Simulation summary

At the GGA-PBEsol level, Ag2MnSiO4 in P-3m1 (under +3% of biaxial strain in the (0001) plane (on the ordered crystal's own axes)) shows a lattice parameter along the a axis of 2.845 Å and a cell parameter along the c axis of 15.84 Å.
According to GGA-PBEsol, the point defect Li_Na in sodium gallium hydride in Cmcm, orthorhombic (1/6 substitution) has a lattice parameter along the a axis of 6.837 Å, a lattice parameter b of 6.184 Å, a cell parameter along the c axis of 6.968 Å, an average distance from the dopant site to its 8 nearest neighbors of 2.293 Å and a volume change per atom of -3.454 %.
At the GGA-PBE level, the point defect Ag_Cu in lanthanum cuprate in Cmce, orthorhombic (1/4 substitution) shows a lattice parameter along the a axis of 5.575 Å, a lattice parameter b of 12.98 Å, a cell parameter along the c axis of 5.763 Å, an average distance from the dopant site to its 4 nearest neighbors of 2.169 Å and a volume change per atom of 6.370 %.
At the SCAN level, the (100) surface plane of titanium dioxide(B) in C2/m, monoclinic (11.7 Å thin film) shows a CBM depth below vacuum of 4.69 eV. When TiO2 (rutile, P42/mnm) is measured, the electron affinity is 4 eV (single crystal, derived from Au barrier height, assuming effective mass 9 m0, Au Schottky barrier).
According to GGA-PBEsol, the point defect N_O (6-fold site) in hexagonal yttrium oxide in P-3m1, trigonal (doped with 16.7% nitrogen) has a M_tot per cell of 1 μB and a largest local spin magnetic moment μ_spin of 0.699 μB.
At the LDA level, a neutral Mg vacancy in MgAl2 in P-3m1 (24-atom cell, Al-rich) (remark: doubtful: it includes the strain energy of another functional's geometry) shows a defect formation energy of 0.97 eV.
At the GGA-PBE level, MgSc3In3HfO12 in C2, monoclinic shows an average bond length from Sc to its 4 closest atoms of 2.029 Å and an average bond length from In to its 4 closest atoms of 2.103 Å.
At the GGA-PBE level, a sheet of CdNiO2 shows a density of electronic states g(E) within roughly 0.4 eV on either side of the Fermi level of 0.719 states/eV per atom, a spin polarisation of the electronic states near the Fermi level of -69.02 % and a largest local spin magnetic moment μ_spin of 1.195 μB.
At the GGA-PBEsol level, Li4H3O3Br in P21/m, monoclinic shows a directionally averaged hole effective mass (harmonic mean) of 3.040 m_0.
According to r²SCAN, the point defect Br_I⁰ in a sheet of La2C2IBr (periodic cell with 24 atoms) has a work function φ of 4.64 eV.
According to SevenNet-0 (machine-learned potential), the (0001) surface of C40 CrSi2 in P6222 (4.2 Å film) has a γ_surf of 1.52 J/m^2.
According to HSE06@PBE, Al2PAs in P3m1, trigonal has a theoretical minimum direct band gap of 2.621 eV.
At the HSEsol level, the (11-20) surface of hexagonal WO3 in P6/mmm (4.9 Å film) shows a theoretical band gap of 0.00 eV. In the lab, WO3 (hexagonal, P6/mmm) shows a band gap of 2.74 eV (nanostructure, UV-vis diffuse reflectance).
According to GGA-PBE, the (110) surface plane of TiWSi4 in F222, orthorhombic (4.0 Å thin film) has a work function φ of 4.33 eV.
According to GGA-PBEsol, the point defect Ge_Sn⁰ in Ge7Sn in P3m1, trigonal (32-atom supercell at +3% equibiaxial strain parallel to (0001), Sn-rich growth conditions) has a defect formation energy of -0.10 eV.
According to r²SCAN, the (11-20) surface of In2AlAs2Sb in P3m1 (4.3 Å film) has a γ_surf of 0.42 J/m^2.